SnS, doped with 10^18.3 cm⁻³ Na, grown at 350 °C with anion share 1 / VASP (PBEsol with hybrid band edges) (remark: in holes, at the solubility limit) / log10 of the maximum achievable doping in cm⁻³ 19.86
OsPt$_{3}$B in R$\bar{3}$m, no. 166, (01$\bar{1}$8)-oriented surface / r²SCAN / surface energy σ 1.94 J/m2
Rb2CdHfO4 in P2/m / DD-r2SCANH with spin-orbit coupling / DD-r2SCANH minimum direct gap minus fundamental gap 0.53 eV
Si: the Si(001) surface with 1 B, 2 Cl and 3 Si added, structure eb8de4 / our DFT code (PBEsol) / energy referenced to the starting point -2.54 eV
6e15 cm-3 doped 2H-BP of thickness 10 µm / GGA-PBEsol / mixing enthalpy ΔH$_{mix}$ relative to the binaries 7.2 meV per atom
TlMo6S8 in R-3 / r²SCAN / heat of formation -0.78 eV per atom
InP with 1×10¹³ cm⁻³ Ge at +0.3% strain / VASP (r2SCAN) / dopant ionization energy 100 meV / √⟨r²⟩ 1.35 nm / carrier freeze-out temperature 100 K
Cs3BN2 in I4/mmm, (101) surface / r2SCAN+rVV10 (remark: may be polar) / surface energy σ 0.31 J/m2
HfO2: the (−111) surface of monoclinic HfO2 with 1 C, 1 O and 2 H added, structure 10c2cc / r²SCAN / energy referenced to the starting point -3.88 eV
Pd3PaSe4 in P42/mmc / r2SCAN+rVV10 (remark: the magnetic order is undecided) / maximum local magnetic moment 1.00 μ_B / J$_{s}$ 0.00 T / absolute spin polarisation at the Fermi level 0.0 % / E(lowest non-FM order) − E(FM) -2 meV per magnetic atom
Ba$_{2}$NiP in Amm2, no. 38 / r²SCAN / crystallographic density D$_{x}$ 5.47 g/cc / energy relative to the most stable decomposition products 120 meV per atom / energy of cohesion 3.69 eV per atom / density of states at the Fermi energy 0.60 per eV per atom
CaZnO$_{2}$ in R$\bar{3}$m, no. 166 / r²SCAN / volume per atom 11.5 Å^3/atom
Ti$_{2}$CN in R$\bar{3}$m, no. 166 / r²SCAN / volume per atom 9.8 Å^3/atom
RbBa$_{4}$Au$_{5}$ in Cmcm, no. 63 / GGA-PBE / heat of formation -0.66 eV per atom
ordered Mg$_{0.5}$Zn$_{0.5}$O in I4$_{1}$/amd, no. 141 / r²SCAN / volume per atom 9.5 Å^3/atom
H in Mo with 20 ppm Zr at 120 °C / PBE with harmonic transition-state theory and trapping / log10(D$_{app}$ [m²/s]) -8.711 / log₁₀ of the gas permeability in mol/(m·s·Pa^(1/2)) -16.75
ErZn$_{2}$Si$_{2}$ in I4/mmm, no. 139 / r²SCAN / volume per atom 17.1 Å^3/atom
crystal of Cu$_{2}$O with zinc doping of 10^17.41 per cm³, thermally annealed at 490 °C following 1100 °C growth at anion share 1 under hydrogen at 10^0 bar / VASP (PBEsol with hybrid band edges) (remark: hydrogen from H2 or its compound with the anion, whichever gives it the lower chemical potential) / acceptor level measured from the valence-band edge 0.145 eV
BaCu in P6$_{3}$/mmc, no. 194, (0001)-oriented surface / r²SCAN / workfunction 2.47 eV; vs observed: BaCu (P63/mmc): work function = 2.5 eV
CaRe4Al8 in I4/mmm / r²SCAN / volume per atom 16.3 Å^3/atom
GaSb structure / golden rule on k·p from HSE with spin-orbit coupling, exact exchange interpolated by composition / radiative recombination rate constant B 1.79 10⁻¹⁰ cm³/s
Tl12Sb4Te3S9 in R3 / HSE06+D3 / net magnetic moment μ 0.00 μB/atom
PdSiI$_{4}$ in I$\bar{4}$, no. 82 / HSE / calculated energy band gap 1.76 eV
pseudowollastonite (CaSiO$_{3}$) in C2/c, no. 15 / HSE / calculated energy band gap 6.54 eV
full-Heusler Ru$_{2}$VSi / r²SCAN / crystallographic density D$_{x}$ 9.10 g/cc / energy relative to the most stable decomposition products -76 meV per atom / energy of cohesion 6.13 eV per atom / density of states at the Fermi energy 0.51 per eV per atom
MgInCl$_{3}$ in Pnma, no. 62 / a hybrid's calculation of manganese's light (HSE06 ΔSCF on r2SCAN+U's structure, scaled to measurement) / emission energy E$_{em}$ of Mn²⁺ 1.76 eV
−2.4%-strained GaN heterostructure with five AlN and then three GaN monolayers, a top layer of MoN and indium in plane 2 of the channel / our DFT code (PBE) (remark: planes in order from the GaN) / sheet carrier density n$_{s}$ 14.0 10¹²/cm² / ⟨Φ$_{B}$⟩ 1.53 eV / minimum buckling height of the nitride planes 0.61 Å / electron gas depth 3.82 Å / subband splitting energy 1.03 eV
AlAs, (110)-oriented surface / HSE06, with the vacuum from r2SCAN+rVV10 / HSE06-calculated ionization energy (IE) 5.79 eV / HSE06 electron affinity of the most stable surface 3.75 eV; vs observed: AlAs (F-43m): ionisation energy = 6 eV, electron affinity = 3.5 eV (approximate value)
F–Si(O)–Si–CH$_{3}$ dimer under a strain of +1% / Quantum ESPRESSO (PBE, equivalent core) / O 1s core-level shift -1.23 eV / Si 2p chemical shift for the left atom 1.44 eV / ΔE$_{B}$(Si 2p) of the right atom 0.08 eV
4e15 cm-3 doped 2H-GaN of thickness 20 µm / Golden-rule ionisation rates on PBE orbitals with energies corrected to HSE06 / hole impact-ionization threshold E$_{th}$ 4.49 eV
ThNI in R$\bar{3}$m, no. 166 / r2SCAN+rVV10 / calculated E$_{g}$^dir 2.22 eV
ZrZn$_{2}$Al in P4/mmm, no. 123 / r²SCAN / crystallographic density D$_{x}$ 6.26 g/cc / energy relative to the most stable decomposition products -4 meV per atom / energy of cohesion 3.49 eV per atom / density of states at the Fermi energy 0.30 per eV per atom